formula	symmetry	system	theory	remark	top zone-centre optical mode [cm-1]	expt.
PbLaAlO4	I4mm, no. 107	-	SevenNet-l3i5 (machine-learned potential)	without LO-TO splitting	604	-
In3Al3P2Sb4	P3m1, no. 156	-	PET-MAD-S 1.6 (machine-learned potential)	without LO-TO splitting	419	-
MoSi4C5	P3m1, no. 156	-	GFN1-xTB (tight binding)	without LO-TO splitting	776	-
wurtzite indium monoarsenide	P6_3mc, no. 186	-	revPBE	without LO-TO splitting	198	InAs (P63mc): highest zone-centre phonon 217.2 cm⁻¹ (nanostructure, 78 K, Raman scattering)
Zn3Se2Te	P-3m1, no. 164	-	PET-OMat-S (machine-learned potential)	without LO-TO splitting	158	-
Li2F	P-3m1, no. 164	-	PET-OMat-S (machine-learned potential)	without LO-TO splitting	493	-
hexagonal tripotassium bismuthide	P6_3/mmc, no. 194	-	CHGNet 0.3.0+D3(BJ) (machine-learned potential)	without LO-TO splitting	122	-
ordered In0.5Ga0.5P	P-4m2, no. 115	using the InGaAs2 cell parameters	DFT (LDA)	without LO-TO splitting	300	unstrained In0.5Ga0.5P (alloy, F-43m): highest zone-centre phonon 372 cm⁻¹ (infrared transmission)
B1 lithium chloride	-	(001) in-plane biaxial strain of +1%	PBE+D3(BJ)	without LO-TO splitting	244	LiCl (Fm-3m): highest zone-centre phonon 201 cm⁻¹ (film, far-infrared transmission)
NaHgSc2Te4	P4/mmm, no. 123	-	PET-OMAD-S (machine-learned potential)	without LO-TO splitting	220	-
Cd3Se2Te	Cmc2_1, no. 36	-3.6% [100] uniaxial strain, lateral dimensions fixed	bond-order (force field)	without LO-TO splitting	236	-
Bi2OSBr2	P-4m2, no. 115	-	MACE-MPA-0+D3(BJ) (machine-learned potential)	without LO-TO splitting	339	-
silver aluminium oxide (AgAlO2)	P3m1, no. 156	-	DFT (LDA)	without LO-TO splitting	910	AgAlO2 (3-layer polytype, R-3m): highest zone-centre phonon 711 cm⁻¹ (powder, Raman)
ordered GaTe0.25Se0.25S0.5	P3m1, no. 156	-	PET-OMAD-S+D3(BJ) (machine-learned potential)	without LO-TO splitting	326	-
3R-tungsten(IV) sulfide	R3m, no. 160	at 3 GPa	PBE+D3(BJ)	without LO-TO splitting	437	WS2 (P63/mmc) at ambient pressure: highest zone-centre phonon 438.3 cm⁻¹ (powder, 300 K, infrared reflectance)
RbNiCl3	P63/mmc	-	SevenNet-l3i5 (machine-learned potential)	without LO-TO splitting	280	-
ordered Cd0.5Zn0.5S0.5Se0.5	P3m1, no. 156	using the HgZnSSe cell parameters	CHGNet 0.3.0+D3(BJ) (machine-learned potential)	without LO-TO splitting	245	-
AlSn	P-6m2, no. 187	-4.5% [0001] uniaxial strain, lateral dimensions fixed	DFT-PBE	without LO-TO splitting	240	-
α-zirconium	P6_3/mmc, no. 194	-	DFT-r2SCAN	without LO-TO splitting	144	-
alpha′-Ag3In	-	-	CHGNet 0.3.0 (machine-learned potential)	without LO-TO splitting	105	-
Ge3Si	P63mc	+3% shear strain between [0001] and [1-100]	Tersoff (force field)	without LO-TO splitting	434	-
ordered Cd0.5Hg0.5Se0.5Te0.5	P3m1, no. 156	uniaxial strain ∥ [0001]: -1%	PBE+D3(BJ)	without LO-TO splitting	174	-
Cr2HfCN2	I4/mmm, no. 139	-	MACE-MPA-0 (machine-learned potential)	not the ground state; without LO-TO splitting	522	-
PdIrGe	P6_3/mmc, no. 194	-	DFT (LDA)	without LO-TO splitting	249	-
ScInN2	C2/m	-	PET-MAD-S 1.6+D3(BJ) (machine-learned potential)	without LO-TO splitting	636	-
KCuH3	I4/mcm, no. 140	(001) in-plane biaxial strain of -1.5%	PET-OMAD-S (machine-learned potential)	without LO-TO splitting	1520	-
MnCo3	C2/m	-	MEAM (force field)	without LO-TO splitting	261	-
AgTaO3	Pm-3m	-	DFT-PBEsol	without LO-TO splitting	562	-
ZrSiC2	R3m	-	PET-OMAD-S (machine-learned potential)	without LO-TO splitting	756	-
CsCl-type YRh	-	uniaxial strain ∥ [001]: -1.5%	DFT-PBEsol	without LO-TO splitting	148	-
CuAu-ordered copper indium disulfide	P-4m2, no. 115	uniaxial strain ∥ [100]: -2%	DFT-PBE	without LO-TO splitting	293	unstrained CuInS2 (I-42d): highest zone-centre phonon 328 cm⁻¹ (infrared spectroscopy)
GeSi3	R3m	-	Tersoff (force field)	without LO-TO splitting	518	Si0.75Ge0.25 (diamond-type random alloy, Fd-3m): highest zone-centre phonon 502 cm⁻¹ (film, 300 K, Raman scattering)